First-principles data

HSE06 + SOC run on berlinite (AlPO4), free holes (remark: The holes are so heavy that they may hop rather than move in bands, which the calculation assumes) finished: S (900 K, doping 1e+18 cm⁻³) = 872 uV/K, S (900 K, doping 1e+19 cm⁻³) = 674 uV/K, S (900 K, doping 1e+20 cm⁻³) = 476 uV/K, S (900 K, doping 1e+21 cm⁻³) = 278 uV/K
DFT (r2SCAN) run on Pb3ZrTi2O9 (Pmm2) finished: percent change in lattice parameter a per 1% change in volume = -0.04, relative change in lattice constant b (%) for a volume expansion of 1% = -0.03, per cent change in c-axis length for a unit-cell volume change of 1 per cent = 1.07
HSE06 + SOC run on Rb2GeSi3O9 (P63/m, hexagonal), negative charge carriers (e⁻) finished: S (900 K, doping 1e+18 cm⁻³) = -531 uV/K, S (900 K, doping 1e+19 cm⁻³) = -334 uV/K, S (900 K, doping 1e+20 cm⁻³) = -154 uV/K
DFT (r2SCAN) run on Rb2Al2Sb2O7 (P-3m1) finished: 1D u_rms(Rb) at 298 K = 0.125 Å, 1D u_rms(Al) at 298 K = 0.094 Å, 1D u_rms(Sb) at 298 K = 0.097 Å, 1D u_rms(O) at 298 K = 0.120 Å
DFT (r2SCAN) run on CIPS (CuInP2S6) (Cc, monoclinic) (remark: signs depend on the cell's orientation) finished: second harmonic generation (SHG) coefficient d33 = -8.27 pm/V, second harmonic generation (SHG) coefficient d32 = -3.37 pm/V, second harmonic generation (SHG) coefficient d31 = -2.98 pm/V, second harmonic generation (SHG) coefficient d12 = -1.50 pm/V, second harmonic generation (SHG) coefficient d11 = 0.84 pm/V, second harmonic generation (SHG) coefficient d13 = -0.49 pm/V
DFT (r2SCAN) run on BaZnTe2O7 (Ama2) finished: maximum longitudinal piezoelectric stress coefficient = 0.56 C/m², max. longitudinal piezo coefficient d = 2.9 pC/N, max. shear d coefficient = 4.1 pC/N, abs(d_h) = 0.4 pC/N, piezoelectric voltage constant g_33 maximized over crystal orientation = 16.7 mV m/N, largest squared thickness coupling factor = 0.8 %
DFT (r2SCAN) run on KNaTiO3 (C2/c, monoclinic) finished: heat of formation = -2.7 eV per atom
DFT (r2SCAN) run on pyrite-type PbO2 (remark: without LO-TO splitting) finished: maximum zone-center phonon frequency (no LO-TO splitting) = 555 cm-1 [experimental value: PbO2 (P42/mnm): highest zone-centre phonon = 653 cm⁻¹ (Raman)]